HSE06 hybrid DFT gives columbite-type tin(IV) oxide a volume per atom of 12 Å³/atom. In experiments on SnO2 (P42/mnm), the volume is 11.91 Å³/atom (diffraction). r²SCAN+rVV10 gives CaMg2Sb2 (Fdd2) a volume per atom of 30 Å³/atom. When CaMg2Sb2 (P-3m1) is measured, the volume is 28.51 Å³/atom (diffraction). r²SCAN+rVV10 gives orthorhombic Rb₃AgAu₃ (Imm2) a volume per atom of 33 Å³/atom. HSE06 hybrid DFT predicts that rhombohedral Ba₂SrTeO₆ (R3̄) has a volume per atom of 16 Å³/atom. r2SCAN meta-GGA gives orthorhombic OsGaP (Aea2) a volume per atom of 15 Å³/atom. r2SCAN meta-GGA predicts that Mg2Si5N8 (Cc) has a volume per atom of 11 Å³/atom. r2SCAN meta-GGA predicts that monoclinic La₂HfTiO₄N₂ (P2₁) has a volume per atom of 13 Å³/atom. HSEsol predicts that monoclinic Tl₄SiS₄ (Cc) has a volume per atom of 27 Å³/atom. r2SCAN meta-GGA gives rhombohedral Sc₂₁Zr₆N₂₆ (R3̄m) a volume per atom of 12 Å³/atom. r2SCAN meta-GGA predicts that orthorhombic NaCuS₂ (Cmcm) has a volume per atom of 23 Å³/atom. r²SCAN+rVV10 predicts that trigonal Ge₃Te₄ (P3̄m1) (no spin) has a volume per atom of 28 Å³/atom. r²SCAN+U predicts that orthorhombic Na₃AgCu₄O₈ (Pmm2) has a volume per atom of 13 Å³/atom. DFT (PBEsol) predicts that rhombohedral Sc₂HfTiN₄ (R3̄m) has a volume per atom of 11 Å³/atom. r2SCAN meta-GGA predicts that trigonal K₂SnNb₃O₉ (P3m1) has a volume per atom of 13 Å³/atom. r²SCAN+rVV10 predicts that monoclinic MoTeCl₂O₂F₄ (Cm) has a volume per atom of 18 Å³/atom. r2SCAN meta-GGA gives tetragonal La₆YCd (P4mm) a volume per atom of 36 Å³/atom.